With rigid-ion Morse (force field), we obtain for rhombohedral MgZnO₂ (R3̄m, No. 166) a cell volume per atom of 9.3 Å³ per atom.
With LDA, we obtain for an isolated sheet of ZrSe₂ a VBM depth below vacuum of 5.66 eV.
Calculations on monoclinic HfSi₂Ge₃ (Cm, No. 8) with RPBE yield a calculated band gap of 0.00 eV.
Calculations on CuZr (Pm-3m) (-1.5% biaxial strain in the (111) plane) with SevenNet-0 (machine-learned potential) yield a cell volume per atom of 17.3 Å³ per atom.
With rigid-ion Morse (force field), we obtain for BaSrZrSnO6 (F-43m) (+2% biaxial strain in the (001) plane, other dimensions held) a total energy per atom referenced to zero strain of 13.32 meV atom⁻¹ and a direction-averaged in-plane stress σip (positive for tension) of 7.103 GPa.
With BLYP, we obtain for rhombohedral TlBiS₂ (R3̄m, No. 166) (at 0.5 GPa) a calculated band gap of 0.62 eV. In experiments on TlBiS2 (R-3m) at ambient pressure, the band gap is 0.4 eV.
Calculations on RbOs2O6 (Fd-3m) (+1% biaxial strain in the (001) plane) with PET-OMat-S (machine-learned potential) yield a cell volume per atom of 15.2 Å³ per atom. In the lab, unstrained RbOs2O6 (Fd-3m) shows a volume of 14.37 Å³/atom (300 K, diffraction).
With PBE, we obtain for hexagonal Ti₄InAlO₂ (P6̄m2, No. 187) (-0.8% biaxial strain in the (10-10) plane) a cell volume per atom of 13.6 Å³ per atom.
Calculations on D022 MoAl₃ with PBE yield an electronic density of states near the Fermi level (within about 0.2 eV) of 0.746 states/eV per atom and an average Fermi velocity of 3.178 10⁵ m/s.
Calculations on monoclinic FeNiO₂ (C2/m, No. 12) (+0.5% uniaxial strain along [010]) with PBEsol yield a cell volume per atom of 9.1 Å³ per atom.
With PBEsol, we obtain for InAlPAs (R3m) (-2% biaxial strain in the (0001) plane) a lattice constant a of 3.993 Å, a lattice parameter c of 20.34 Å, a crystal density of 4.394 g/cm^3, an average nearest-neighbor distance ⟨dNN⟩ of 2.452 Å, a minimum first-shell distance around In of 2.542 Å and a longest In–neighbour distance in the first coordination sphere of 2.547 Å.
With PBE+D3(BJ), we obtain for Se (Pbam) a crystal density of 5.952 g/cm^3, an average nearest-neighbor distance ⟨dNN⟩ of 2.582 Å, a lattice constant a of 4.000 Å, a cell parameter along the b axis of 7.919 Å, a lattice parameter c of 2.782 Å and a d_min(Se–any atom) of 2.582 Å. When Se (hexagonal (metallic), P3121) is measured, the density is 4.79 g/cm³.